spinel MnCr2S4 [Fd-3m]
functional: HSE06
remark: not the ground state
theoretical widest band gap in the vicinity of the Fermi level: 1.791 eV
theoretical E<sub>LUMO</sub> − E<sub>HOMO</sub>: 1.791 eV
largest local magnetic moment (spin contribution): 4.423 Bohr magnetons
lab value: ordered moment 4.7 μB (for Mn, at 4.2 K, by neutron diffraction)

monoclinic Si<sub>2</sub>GeN<sub>4</sub> [P2<sub>1</sub>/m, No. 11]
functional: GGA-PBEsol
theoretical widest band gap in the vicinity of the Fermi level: 3.716 eV
theoretical E<sub>LUMO</sub> − E<sub>HOMO</sub>: 3.716 eV

orthorhombic ZrWS<sub>2</sub> [Pmm2, No. 25], neutral Zr-on-W antisite, 32-atom cell
functional: GGA-PBE
avg. 1NN radial relaxation around the defect (+ outward, − inward): 0.041 angstrom
largest displacement of a host atom: 0.108 angstrom

hexagonal Mo<sub>2</sub>N [P6<sub>3</sub>/mmc, No. 194]
functional: GGA-PBE
formation enthalpy: -0.30 eV per atom
lab value: Mo2N (phase not stated): formation enthalpy -19.5 kcal/mol (298.15 K, combustion calorimetry)

orthorhombic ScGaAlN<sub>3</sub> [Imm2, No. 44], (010) facet, 4.3 Å film
functional: GGA-PBEsol
surface energy σ: 1.06 J/m^2

cubic ordered GaSb<sub>0.75</sub>P<sub>0.25</sub> [P-43m, No. 215]
functional: PBE+D3
theoretical bandgap: 0.00 eV

SnGe2Te3 [Cm], Sb substituting for Sn, 1 in 4
functional: GGA-PBE
substitutional energy: 0.96 eV

AlB2-type VB<sub>2</sub> [P6/mmm, No. 191], neutral vacancy on the B sublattice, 24-atom cell
functional: r²SCAN
D(E) averaged from about 0.4 eV below to about 0.4 eV above E<sub>F</sub>: 0.356 states/eV per atom

ZrO<sub>2</sub>, (100)-oriented slab, about 8 Å thick, with S for the outermost O
functional: GGA-PBEsol
mean nearest-neighbour distance: 2.125 angstrom
out-of-plane distance between the outermost atoms: 8.371 angstrom
minimum distance d<sub>min</sub> from a substitution site to any atom in the rest of the slab: 2.420 angstrom

trigonal HfTi<sub>2</sub>N<sub>3</sub> [P-3m1, No. 164]
functional: GGA-PBEsol
formation enthalpy: -1.94 eV per atom

CSi7 [R3], As substituting for Si (site 2 of 3), 1 in 28
functional: RPBE
remark: doubtful: it includes the strain energy of another functional's geometry
substitutional energy: 0.83 eV

rhombohedral ordered AlP<sub>0.5</sub>As<sub>0.5</sub> [R3m, No. 160], S replacing As, under +1.5% of biaxial strain in the (0001) plane ({111} on the underlying cubic axes), 1 in 7
functional: PBE+D3
substitutional energy: 0.00 eV